Computed values

Within r²SCAN, Tl2CuNiCl6 (Cmmm) is found to have an energy of formation of -1.00 eV per atom. LiSm2IrO6 (P21/c) was studied in r²SCAN, where its volume equals 11.8 Å³ per atom. Experimentally, it has a volume of 11.79 Å³/atom (diffraction).